Calculated properties

r²SCAN+rVV10 gives tetragonal SrPa2Cl11 (I4/mcm, no. 140) a volume of 33.2 Å³ per atom. DFT (r2SCAN) predicts that PbZn(SO4)2 (R-3) has a volume of 11.9 Å³ per atom. DFT (r2SCAN) predicts that orthorhombic V12Rh3Pt (Pmmm, no. 47) has a volume of 13.4 Å³ per atom. DFT (r2SCAN) predicts that V6Mo5Co (Immm) has a volume of 13.9 Å³ per atom. DFT (r2SCAN) gives tetragonal Zr8Pd3Cu (P4/mmm, no. 123) a volume of 19.9 Å³ per atom. DFT (r2SCAN) gives tetragonal Ba2ZnGa4Si3 (P-4m2, no. 115) a volume of 21.6 Å³ per atom. DFT (r2SCAN) predicts that K2CeCdO4 (P2/m) has a volume of 16.1 Å³ per atom. DFT (r2SCAN) predicts that SrCuAs2O7 (P21/c) has a volume of 13.6 Å³ per atom. r²SCAN+rVV10 predicts that trigonal LiBaBiCl6 (P312, no. 149) has a volume of 29.4 Å³ per atom. DFT (r2SCAN) predicts that Co3Ni12Al (P4/mmm) has a volume of 10.7 Å³ per atom. DFT (r2SCAN) gives HfMnAu4 (C2/m) a volume of 17.7 Å³ per atom. DFT (r2SCAN) gives hexagonal Ni2Cu3Zn3 (P-62m, no. 189) a volume of 12.1 Å³ per atom. DFT (r2SCAN) gives hexagonal Cu6GaSn (P-6m2, no. 187) a volume of 13.1 Å³ per atom. DFT (r2SCAN) gives orthorhombic MgPdPtCu (Pmmm, no. 47) a volume of 14.3 Å³ per atom. DFT (r2SCAN) predicts that monoclinic Na3TaF8 (C2/c, no. 15) has a volume of 12.2 Å³ per atom. When it is measured, the volume is 12.42 Å³/atom (diffraction). r²SCAN+U predicts that low clinoferrosilite (FeSiO3) has a volume of 11.0 Å³ per atom. When FeSiO3 (Pbca) is measured, the volume is 10.94 Å³/atom (297 K, diffraction). DFT (r2SCAN) predicts that triclinic NbRh4Pt2 (P1, no. 1) has a volume of 14.7 Å³ per atom. r²SCAN+rVV10 gives monoclinic C16H14N8S2 (P21/c, no. 14) a volume of 10.3 Å³ per atom. r²SCAN+rVV10 gives NiPtTe2 (P3m1) a volume of 22.4 Å³ per atom. DFT (r2SCAN) predicts that tetragonal NiPdCu2 (P4/mmm, no. 123) has a volume of 12.2 Å³ per atom. DFT (r2SCAN) gives orthorhombic La2NiRh2Si3 (Amm2, no. 38) a volume of 18.5 Å³ per atom. DFT (r2SCAN) predicts that monoclinic AgCu2Se2 (C2/c, no. 15) has a volume of 19.5 Å³ per atom. DFT (r2SCAN) gives monoclinic HfRuZn11 (C2/m, no. 12) a volume of 14.6 Å³ per atom. DFT (r2SCAN) predicts that orthorhombic Mg4N2S (Cmcm, no. 63) has a volume of 13.2 Å³ per atom.